First-principles data

Crystal & Space group & System & Functional & Remark & Result & expt. \\
\hline
AuSeH & P-1, No. 2 & - & rVV10 & without LO-TO splitting & ω$_{max}$(Γ) 4151 cm-1 & - \\
tetragonal monostrontium ruthenate & I4/mcm, No. 140 & +2% strain along the [001] axis, no transverse cell relaxation & AM05 & - & N(E) within ~0.2 eV of E$_{F}$ 0.553 states/eV per atom; spin polarisation near the Fermi level -12.22 %; maximum atom-resolved spin moment 1.141 μ_B & unstrained SrRuO3 (Pnma): ordered moment 1.4 μB (for Ru, neutron powder diffraction) \\
stannite Cu2ZnSiTe4 & I-42m & +1.5% uniaxial strain along [110] & GGA-PBEsol & - & lowest zone-centre optic mode frequency (negative when imaginary) 52.78 cm-1 & - \\
ordered AlTe$_{0.5}$S$_{0.5}$ & R3m, No. 160 & in the unit cell of Ga$_{2}$TeS & r2SCAN meta-GGA & - & calculated band-gap energy 0.0 eV & - \\